First-principles data

In the lab, CaH4N2 (I41/amd) shows a density of 1.73 g/cm³.
Q: What does r2SCAN+rVV10 give for CaH<sub>4</sub>N<sub>2</sub> in P2<sub>1</sub>/c?
A: The density is 1.82 g/cm³, the energy above competing phases is -83 meV/atom and the cohesive energy is 3.73 eV/atom.

Task: estimate the r2SCAN meta-GGA result for the (101) facet of GeIr<sub>2</sub>Nb<sub>2</sub>Si in P2<sub>1</sub>/c.
Answer: surface energy 2.1 J/m2

Task: estimate the r2SCAN+rVV10 result for CdHgMg<sub>2</sub>Te<sub>4</sub> in I-42m.
Answer: density 5.30 g/cm³, energy above competing phases 8 meV/atom and cohesive energy 2.62 eV/atom

Task: estimate the r2SCAN meta-GGA result for In2AsP in P-4m2.
Answer: energy of formation -0.4 eV/atom

Q: What does r2SCANh give for Ag<sub>7</sub>Ga<sub>8</sub>NaO<sub>16</sub> in C2/m?
A: The net moment is 0.0 μB/atom.

Task: estimate the HSE06 hybrid DFT result for CdMgP<sub>4</sub>Sn<sub>2</sub> in I-4.
Answer: calculated least direct gap 1.72 eV and calculated band gap with spin-orbit coupling 1.70 eV

Q: What does HSE06 hybrid DFT give for Ba6ZrO8 in Fm-3m?
A: The calculated band gap is 4.0 eV.

Task: estimate the r2SCAN meta-GGA result for the (01-12) facet of dolomite-type B<sub>2</sub>O<sub>6</sub>SnSr.
Answer: adsorption energy of whole H2 in r2SCAN -0.13 eV

Task: estimate the r2SCAN+rVV10 result for Hg3TeS2 in Cc.
Answer: bulk modulus 53 GPa

Q: What does the study of a defect (r2SCAN+rVV10, against HSE06's band edges) give for a phosphorus atom occupying a sulfur lattice site (PS) in HgMgSSe in R3m?
A: The defect's formation energy in mid-gap, under the growth that favours it is 1.29 eV.

Q: What does r2SCAN meta-GGA give for BaSr7Cr8O32 in P1?
A: The net moment is 0.0 μB/atom.

Experiment gives CoZr (Pm-3m) a formation enthalpy of -0.371 eV/atom (298 K, direct synthesis calorimetry).
Q: What does r2SCAN meta-GGA give for B2 CoZr in Pm-3m (no spin)?
A: The energy of formation is -0.1 eV/atom.

Q: What does PBEsol with ACBN0's U's give for BaGeO<sub>6</sub>Te in P-6c2?
A: The mean U of the most electronegative anion's p shell by ACBN0 is 7.3 eV.

Task: estimate the r2SCAN meta-GGA result for SrLa4Si3O13 in P-3 (no spin).
Answer: energy of formation -3.6 eV/atom

Q: What does DFT (PBEsol) give for the (023) facet of AlN<sub>2</sub>Zr<sub>4</sub> in Cmcm?
A: The work function is 3.5 eV.

Task: estimate the r2SCAN+rVV10 result for CdHgSeTe in Cc.
Answer: net moment 0.0 μB/atom

Q: What does r2SCAN meta-GGA give for the (001) facet of Bi<sub>4</sub>Pu<sub>2</sub>Zn in P-4m2?
A: The adsorption energy of whole H2 in r2SCAN is -0.19 eV.

Task: estimate the r2SCAN+U, at the ground state's structure result for β-B<sub>4</sub>BaO<sub>7</sub>.
Answer: estimated depth of Ce³⁺'s 5d level below the conduction band 3.31 eV

Task: estimate the r2SCAN meta-GGA result for Zr3Bi2Te in Cmcm.
Answer: calculated band gap 0.0 eV

Q: What does r2SCAN+rVV10 give for Mn<sub>2</sub>Sb<sub>2</sub>Sr in P-3m1?
A: The density is 5.27 g/cm³, the energy above competing phases is -48 meV/atom and the cohesive energy is 3.55 eV/atom.

Task: estimate the HSE06 hybrid DFT result for orthorhombic Gd<sub>2</sub>O<sub>5</sub>Ti (remark: the magnetic order is undecided).
Answer: net moment 0.0 μB/atom

Task: estimate the r2SCAN+rVV10 result for AuZr in P4/mmm.
Answer: net moment 0.0 μB/atom

Q: What does r2SCAN+rVV10 give for Ba8Ag7CuTe8F8 in I-4m2?
A: The density is 6.60 g/cm³, the energy above competing phases is 5 meV/atom and the cohesive energy is 4.41 eV/atom.

Task: estimate the the RPA on formation and cohesion (on r2SCAN's orbitals) result for MoSi2-type PdZr<sub>2</sub> (remark: from hcp Zr).
Answer: formation energy by the RPA -0.50 eV per atom

Q: What does r2SCAN+rVV10 give for As<sub>2</sub>Mg<sub>2</sub>Sr in P-3m1?
A: The energy of formation is -1.2 eV/atom.

Task: estimate the r2SCAN meta-GGA result for DyInPt in Pnma.
Answer: energy of formation -1.1 eV/atom

Q: What does HSEsol give for Sc23MoSe24S24 in P1?
A: The volume is 20 Å³/atom.

Task: estimate the r2SCAN meta-GGA result for Au<sub>2</sub>Pd<sub>3</sub>Y in P6/mmm.
Answer: bulk modulus 143 GPa

Q: What does the study of a defect in DD-RSH-CAM (with r2SCAN's lattice and size correction) give for interstitial Ca in 8H-SiC in P63mc?
A: The defect's deepest level by DD-RSH-CAM, from the nearer band edge is 0.07 eV.

Q: What does HSE06 hybrid DFT give for Ba<sub>8</sub>N<sub>24</sub>SW<sub>7</sub> in P1?
A: The energy of formation is -0.5 eV/atom.

Task: estimate the r2SCAN+rVV10 result for In<sub>2</sub>MgTb<sub>3</sub> in P-3m1.
Answer: energy of formation -0.5 eV/atom

Task: estimate the DFT-LDA result for the (103) facet of CaGe<sub>2</sub>Rh<sub>2</sub> in I4/mmm.
Answer: work function 4.3 eV